With r2SCAN+rVV10, we obtain for C4H4O3N2 (space group P212121, orthorhombic) a calculated bandgap of 3.0 eV.

Calculations on Tb3Ni6Ge2 (space group Im-3m, cubic) with r²SCAN (remark: 4f levels left out) yield a calculated bandgap of 0.0 eV.

Calculations on LuPdGa2 (space group Cmcm, orthorhombic) with GGA-PBEsol yield a calculated bandgap of 0.0 eV.

With r²SCAN, we obtain for Ba3Rh(CN)3 (space group P63/m) a calculated bandgap of 0.6 eV.

Calculations on alumotantite (aluminum tantalate) with evGW0 yield a calculated bandgap of 5.8 eV.

Calculations on Ba2La2Se5 (space group Cmce) with HSE06 yield a calculated bandgap of 2.1 eV.

With r²SCAN, we obtain for YNi4In6 (space group P-6m2, hexagonal) a calculated bandgap of 0.0 eV.

Calculations on zinc sulphate (space group I-4, tetragonal) with HSE06 yield a calculated bandgap of 6.7 eV.

With GW (G0W0 from r2SCAN), we obtain for ScAlCO (space group P63mc, hexagonal) a calculated bandgap of 2.6 eV.

Calculations on ZnBeGe2N4 (space group I-4) with HSE06 yield a calculated bandgap of 3.8 eV.

Calculations on MgSb4O8 (space group P-1, triclinic) with DD-r2SCANH with spin-orbit coupling yield a calculated bandgap of 3.1 eV.

With r²SCAN, we obtain for RbAs (space group P212121, orthorhombic) a calculated bandgap of 0.9 eV.

Calculations on Sr2PtTe (space group Fm-3m, cubic) with HSE06 yield a calculated bandgap of 1.1 eV.

With HSE06, we obtain for magnesium indium selenide (space group Fd-3m, cubic) a calculated bandgap of 1.8 eV.

With r²SCAN, we obtain for Sr5Cu2O8 (space group I4/mmm, tetragonal) a calculated bandgap of 0.8 eV.

With HSE06, we obtain for YSb3Te6 (space group R3m, rhombohedral) a calculated bandgap of 0.8 eV.

With HSE06, we obtain for Sr3MoO6 (space group R-3) a calculated bandgap of 4.0 eV.

With r²SCAN, we obtain for ZrTaCN (space group P4/mmm) a calculated bandgap of 0.0 eV.

Calculations on monoclinic SrBiO3 with HSE06 yield a calculated bandgap of 1.4 eV.

Calculations on Cd2P3Cl (space group C2/c, monoclinic) with HSE06 yield a calculated bandgap of 1.9 eV. Experiment gives it a band gap of 1.87 eV (powder).

With r²SCAN, we obtain for Ti2MnPdSb2 (space group R3m, rhombohedral) a calculated bandgap of 0.0 eV.

With r²SCAN, we obtain for La6Ir3Ga (space group Amm2, orthorhombic) a calculated bandgap of 0.0 eV.

With r²SCAN, we obtain for PaHfTc2 (space group Fm-3m, cubic) a calculated bandgap of 0.0 eV.

Calculations on Ag4ZnGe2S7 (space group Cc) with HSE06 yield a calculated bandgap of 1.9 eV.